According to r2SCAN, rhombohedral cadmium carbodiimide [R-3m] has an atomic volume of 13.3 Å^3/atom. Experiment gives it a volume of 13.10 Å³/atom (diffraction). According to optB88-vdW, InGa2AlSb4 [P-42m] (+2% biaxial strain in the (001) plane) has a strain energy per atom of 4.979 meV atom⁻¹ and an average of the two in-plane principal stresses (tension taken as positive) of 1.243 GPa. According to Stillinger-Weber (force field), tetragonal Cd₅S₃Se₂ [I-4m2] (+2% uniaxial strain parallel to [001]) (remark: without LO-TO splitting) has a maximum zone-center phonon frequency (no LO-TO splitting) of 371 cm-1. According to HSE06, orthorhombic yttrium aluminum carbide YAlC [Cmcm] has an incompressibility of 108 GPa. At the PET-OMat-S+D3(BJ) (machine-learned potential) level, Sb2Se2Te [R3m] (-3% uniaxial strain along [0001]) (remark: without LO-TO splitting) shows a maximum zone-center phonon frequency (no LO-TO splitting) of 183 cm-1. At the HSE06 level, orthorhombic Al₅As₃Sb₂ [Imm2] shows a computed bandgap of 1.37 eV. At the MACE-MPA-0 (machine-learned potential) level, tetragonal Pt-Rh-Al compound Pt₂Rh₃Al₅ [P4/mmm] (remark: doubtful: the cell is unstable against strain in DFT) shows an elastic stiffness constant C44 of 88.69 GPa and a VRH Poisson's ratio of 0.394. At the DD-r2SCANH level, Rh2O3(II)-type gallia shows a computed direct band gap of 5.473 eV. Experiment gives Ga2O3 (β, C2/m) a smallest direct gap of 4.9 eV (ARPES).